Compound	Symmetry	Case	lab value	Theory	Remark	Result
ordered GeTe₀.₇₅S₀.₂₅	-	ultrathin sheet	-	DFT (PBE)	-	electron affinity 3.42 eV
WMoS2Se2	P3m1	neutral S-on-Se antisite (site 3 of 4), 36-atom cell, from the pure elements	-	r²SCAN+rVV10	-	defect formation energy -0.61 eV
YAl₂InN₄	Pmmm	-	-	PET-OMAD-S (machine-learned potential)	doubtful: the cell and its end members may not have kept one structure	energy of mixing from Y3InN4 and Al3InN4 in the Pmmm structure 240.9 meV/atom
Ga₃As₂Sb	P3m1	neutral vacancy on the Ga sublattice (site 2 of 6), 36-atom supercell, elemental reference states	-	PET-OMat-S (machine-learned potential)	-	defect formation energy 2.83 eV
ordered Sb₂Se₀.₅Te₂.₅	C2/m	ultrathin sheet, layer count 2	-	DFT-LDA	-	computed band gap 0.39 eV
Mg2ZnO3	Immm	(001) surface, 4.5 Å film	-	DFT (PBE)	-	mean distance to the nearest neighbour 2.095 Å; distance between the film's outermost nuclei 3.012 Å; shortest distance between two atoms 2.055 Å
SnSi₂Ge₃	P3m1	In on the Sn site, sublattice concentration 1/4	-	DFT (PBEsol)	doubtful	substitution energy 0.15 eV
Ga3AsSb2	P3m1	(11-20) surface, 4.3 Å film	-	DFT (PBE)	-	electron affinity 3.87 eV
SiC₇	P-43m	-	-	Tersoff (force field)	-	shear modulus (Hill average) 359.1 GPa; Young's modulus (Hill average) 803.4 GPa; energy of mixing from C and Si in the Fd-3m structure 246.7 meV/atom; Poisson's ratio (Hill average) 0.119; Vickers hardness (empirical estimate) 54.23 GPa; longitudinal speed of sound in a polycrystal 15.49 km/s
TaMoC2	Imm2	-	-	PET-OMAD-S (machine-learned potential)	-	volume 10.7 Å³ per atom
HfCoSi (110) surface	F-43m	thickness t = 4.1 Å	-	r²SCAN+rVV10	-	net moment 0.08 μB per atom
Na₄MgTe₂Cl₂	I4/mmm	-	-	PET-OMat-S+D3(BJ) (machine-learned potential)	-	lowest optical phonon at the zone centre (negative if imaginary) 56.66 cm⁻¹
Zn₂SeO	P-4m2	-	-	DFT-LDA	doubtful	density of states within about 0.4 eV of the Fermi level 0.040 states/eV per atom
silica (SiO₂)	Cc	(010) surface plane, thickness t = 13.2 Å	SiO2 (amorphous): mean surface energy 0.26 J/m² (siloxane (Si-O-Si) surface)	PBE+D3(BJ)	doubtful: it includes the strain energy of another functional's geometry	surface energy 1.81 J/m²
Ge₇C	P-43m	-	-	PET-OMat-S (machine-learned potential)	-	shear modulus (Hill average) 42.10 GPa; Young's modulus (Hill average) 105.2 GPa; highest zone-centre vibration of the computed cell 494.0 cm⁻¹; energy of mixing from C and Ge in the Fd-3m structure 293.9 meV/atom; Poisson's ratio (Hill average) 0.250; Vickers hardness (empirical estimate) 6.357 GPa
Al₂NP	R3m	Si on the P site, sublattice concentration 1/7	-	r²SCAN+D3(BJ)	doubtful: it includes the strain energy of another functional's geometry	substitution energy 2.78 eV
ThPd₄Al₈	I4/mmm	-	-	DFT (r2SCAN)	-	density of states within about 0.4 eV of the Fermi level 0.319 states/eV per atom
ScPdZnAl	F-43m	-	-	PET-OMAD-S (machine-learned potential)	-	shear modulus (Hill average) 35.86 GPa; Young's modulus (Hill average) 97.24 GPa; elastic constant C11 133.2 GPa; elastic constant C12 102.1 GPa; elastic constant C44 62.15 GPa; Poisson's ratio (Hill average) 0.356
Hf₂CSi	Pmn2₁	Sb on the Si site, sublattice concentration 1/8	-	rev-vdW-DF2	-	density of states within about 0.4 eV of the Fermi level 0.448 states/eV per atom
Sc₆YGaN₈	P-1	-	-	DFT (r2SCAN)	-	volume 11.7 Å³ per atom
ZrSnS₃Se	P3m1	neutral native S interstitial, supercell of 24 atoms	-	HSE06@PBE	-	computed widest gap near the Fermi level 1.447 eV; computed gap between filled and empty levels 1.447 eV
ordered Sn₀.₅Si₀.₅O₂ (100) surface	Pmn2₁	thickness t = 8.9 Å	-	DFT (PBEsol)	-	mean distance to the nearest neighbour 1.813 Å; distance between the film's outermost nuclei 8.243 Å; shortest distance between two atoms 1.643 Å
lithium calcium germanate (Li₂CaGeO₄)	I-42m	-	volume 10.89 Å³/atom (diffraction)	rigid-ion Morse (force field)	-	volume 11.0 Å³ per atom
wurtzite boron phosphide (11-20) surface	-	thickness t = 4.8 Å	-	HSE06@PBE	-	ionization potential 6.19 eV